Simulation summary

1. O1-NiO2 in P-3m1, no. 164: GW (G0W0@r²SCAN) calculated least direct gap 2.10 eV, quasiparticle weight at valence top 0.66, quasiparticle weight at conduction bottom 0.67
2. YAuTe2 in Cm, no. 8: HSE06 calculated least direct gap 0.84 eV, calculated band gap with spin-orbit coupling 0.46 eV, calculated least direct gap with spin-orbit coupling 0.69 eV
3. MnAlCl5 in C2/c, no. 15: HSE06 calculated least direct gap 5.34 eV
4. CsPdGaF6 in P312, no. 149: r2SCAN calculated least direct gap 2.48 eV
5. Na4YbGe2Se6 in C2, no. 5: r2SCAN calculated least direct gap 0.37 eV, calculated band gap with spin-orbit coupling 0.17 eV
6. BaSn2I6 in R-3m, no. 166: HSE06 calculated least direct gap 2.56 eV, calculated band gap with spin-orbit coupling 2.21 eV, calculated least direct gap with spin-orbit coupling 2.35 eV
7. Zr2(AsO4)2(SO4) in Cc, no. 9: r2SCAN calculated least direct gap 5.27 eV
8. MgSn2Se4 in C2, no. 5: HSE06 calculated least direct gap 1.45 eV, calculated band gap with spin-orbit coupling 1.24 eV, calculated least direct gap with spin-orbit coupling 1.41 eV
9. Li5CoH8 in Cmmm, no. 65: HSE06 calculated least direct gap 4.53 eV, calculated band gap with spin-orbit coupling 3.58 eV
10. FrF5 in C2/c, no. 15: r2SCAN calculated least direct gap 1.28 eV, calculated band gap with spin-orbit coupling 1.14 eV, calculated least direct gap with spin-orbit coupling 1.14 eV
11. CsYCdS3 in Cmcm, no. 63: HSE06 calculated least direct gap 3.84 eV, calculated band gap with spin-orbit coupling 3.73 eV
12. C13H12Br2N2OZn in P-1, no. 2: r²SCAN+rVV10 calculated least direct gap 2.51 eV
13. Rb3TaTeSe3 in R3m, no. 160: HSE06 calculated least direct gap 2.87 eV, calculated band gap with spin-orbit coupling 2.69 eV, calculated least direct gap with spin-orbit coupling 2.69 eV
14. Bi2InSe4Cl in C2/m, no. 12: HSE06 calculated least direct gap 1.97 eV, calculated band gap with spin-orbit coupling 1.47 eV, calculated least direct gap with spin-orbit coupling 1.68 eV
15. C5H6BiCl4N in Cc: HSE06 calculated least direct gap 4.02 eV, calculated band gap with spin-orbit coupling 3.56 eV, calculated least direct gap with spin-orbit coupling 3.56 eV
16. Lu6SeO12 in R-3, no. 148: r2SCAN calculated least direct gap 2.32 eV
17. Ce3PuO4Cl4 in P4mm, no. 99: HSE06 calculated least direct gap 2.59 eV
18. BiInSe3 in Pnma: HSE06 calculated least direct gap 1.93 eV, calculated band gap with spin-orbit coupling 1.30 eV, calculated least direct gap with spin-orbit coupling 1.51 eV; vs expt.: BiInSe3 (alloy, R-3m): band gap = 0.85 eV (film, optical)
19. LiAcO(TeO3) in P21/m: r2SCAN calculated least direct gap 3.33 eV, calculated band gap with spin-orbit coupling 3.24 eV
20. LuAg3Cl6 in R-3: HSE06 calculated least direct gap 4.50 eV, calculated band gap with spin-orbit coupling 4.30 eV
21. C13H11CuN3O2S in P-1, no. 2: HSE06 calculated least direct gap 3.43 eV
22. Mg2WMoO6 in P21/c, no. 14: r²SCAN+U calculated least direct gap 1.49 eV, calculated band gap with spin-orbit coupling 1.49 eV
23. Ag2PdBr2Cl2 in Cmce, no. 64: HSE06 calculated least direct gap 2.05 eV, calculated band gap with spin-orbit coupling 1.94 eV
24. Co2V3W(PO4)6 in P1, no. 1: HSE06 calculated least direct gap 2.16 eV